Calculated properties

Formula  Symmetry  System  Functional  Remark  Result  lab value
CsNaMoCl6 (cesium sodium molybdenum chloride)  P312, trigonal  biaxial ε_∥ = -1.2%, (0001) plane  r²SCAN  -  computed band gap E_g 0.26 eV  -
Ru-Rh-Al compound RuRh4Al5  P4/mmm, tetragonal  -  r²SCAN  -  lattice constant a 2.981 Å; lattice parameter c 14.86 Å; D_calc 8.146 g cm⁻³; average distance from each atom to its closest neighbor 2.556 Å  -
W3VCN  Imm2, orthorhombic  biaxial ε_∥ = -1.5%, (010) plane  r²SCAN  -  electronic density of states near the Fermi level (within about 0.2 eV) 0.369 states/eV per atom; strain energy 13.33 meV/atom; average in-plane stress (σ_xx + σ_yy)/2 (tensile > 0) -12.50 GPa  -
beryllium oxide  P4_2/mnm, tetragonal  biaxial ε_∥ = +1.5%, (110) plane  r²SCAN+D3(BJ)  -  softest optical mode frequency at q = 0 (negative if unstable) 191.2 cm^-1; average electronic part of the relative permittivity 2.883; n_∞ (orientational average) 1.698  unstrained BeO (P63mc): electronic permittivity = 2.95 (square of refractive index); unstrained BeO (bromellite (wurtzite type), P63mc): refractive index = 1.719 (at 589 nm)
Nb-Ni compound NbNi2  Immm, orthorhombic  -  r²SCAN  -  electronic density of states near the Fermi level (within about 0.2 eV) 0.692 states/eV per atom; average Fermi velocity 3.762 10⁵ m/s  -
beta-Ti3Au  Pm-3n  -  GGA-PBEsol  -  volume per atom 16.0 A^3/atom  volume = 16.54 Å³/atom (diffraction)
ordered Sn0.6Ge0.4  R3m, rhombohedral  -  r²SCAN+D3(BJ)-ATM  -  formation energy per atom 0.05 eV/atom  -
TiMo2SiC4  P3m1, trigonal  -  SevenNet-l3i5 (machine-learned potential)  doubtful: it relaxed to a cell whose proportions differ from the given one's by over 8%  C11 263.3 GPa; C12 155.6 GPa; C13 167.2 GPa; C33 268.9 GPa; C44 -17.19 GPa  -
KTlS5 (potassium thallium sulfide)  Cm, monoclinic  constrained to the RbTlS5 lattice  r²SCAN  -  computed band gap E_g 1.65 eV  -
ordered AlAs0.2Sb0.8  R3m, rhombohedral  +3% strain applied along the [1-100] axis  PET-OMat-S (machine-learned potential)  without LO-TO splitting  highest phonon wavenumber at q = 0 (without LO–TO splitting) 345 cm^-1  -
germanium monoxide  Pmn2_1, orthorhombic  -  mTASK  -  computed lowest direct bandgap 2.699 eV  -
calcium gallate  P2_1, monoclinic  -  HSE  -  Debye temperature from elastic constants 426.6 K  -